First-principles data

Within r²SCAN, RuIrSi [Pnma] is found to have an atomic volume of 13.2 Å^3/atom.

Within r²SCAN, InVO4-III is found to have an atomic volume of 13.6 Å^3/atom. Experiment gives it a volume of 13.53 Å³/atom (diffraction).

Within r²SCAN, YbRhGe [Pnma] is found to have an atomic volume of 18.4 Å^3/atom.

Within r²SCAN, Cs2NbVO6 [P21] is found to have an atomic volume of 19.4 Å^3/atom.

Mn3Al5 [I4/mmm] was studied in r²SCAN, where its atomic volume equals 14.1 Å^3/atom.

Pd9P [P-62m] was studied in r²SCAN, where its atomic volume equals 15.4 Å^3/atom.

TlAl4As3S2 [P-4m2] was studied in r2SCAN+rVV10, where its atomic volume equals 22.9 Å^3/atom.

Within r²SCAN, L21 Ru2VSi is found to have an atomic volume of 12.8 Å^3/atom.

CuSe2 [Pnnm] was studied in GGA-PBE, where its atomic volume equals 20.0 Å^3/atom. When CuSe2 (Pnnm) is measured, the volume is 19.43 Å³/atom (diffraction).

MgSnO3 [Pnma] was studied in r²SCAN, where its atomic volume equals 11.0 Å^3/atom.

BiBO3 [P21/c] was studied in r²SCAN, where its atomic volume equals 13.1 Å^3/atom. Experimentally, it has a volume of 13.07 Å³/atom (diffraction).

Within r2SCAN+rVV10, ZnIn2S4 [P21/m] is found to have an atomic volume of 22.9 Å^3/atom. Experimentally, ZnIn2S4 (R3m) has a volume of 22.90 Å³/atom (diffraction).

URuAl [P-62m] was studied in r²SCAN, where its atomic volume equals 18.4 Å^3/atom.

Within r2SCAN+rVV10, PdP2H2 [P21/c] is found to have an atomic volume of 13.6 Å^3/atom.

Within r²SCAN, Zr3Sn8O22 [P-1] is found to have an atomic volume of 12.1 Å^3/atom.

TlThSbO6 [P312] was studied in r2SCAN+rVV10, where its atomic volume equals 14.3 Å^3/atom.

HfGeTe [P4/nmm] was studied in r²SCAN, where its atomic volume equals 21.5 Å^3/atom. In experiments on it, the volume is 21.22 Å³/atom (diffraction).

Be4WO7 [P63mc] was studied in r²SCAN, where its atomic volume equals 9.1 Å^3/atom.

BaHf(BO3)2 [R-3c] was studied in r²SCAN, where its atomic volume equals 13.0 Å^3/atom. When BaHf(BO3)2 (R3c) is measured, the volume is 13.00 Å³/atom (295 K, diffraction).

Lu2Te3 [R-3] was studied in r²SCAN, where its atomic volume equals 33.9 Å^3/atom.

SrCaTi2O6 [Pmn21] was studied in r²SCAN, where its atomic volume equals 11.6 Å^3/atom.

Rb2Cu9S6 [P-3m1] was studied in r²SCAN, where its atomic volume equals 24.9 Å^3/atom.

YAlO3 [Imma] was studied in r2SCAN+rVV10, where its atomic volume equals 10.0 Å^3/atom. Experiment gives YAlO3 (P63/mmc) a volume of 12.34 Å³/atom (diffraction).

Within r²SCAN, LaTiRh [P4/nmm] is found to have an atomic volume of 22.1 Å^3/atom.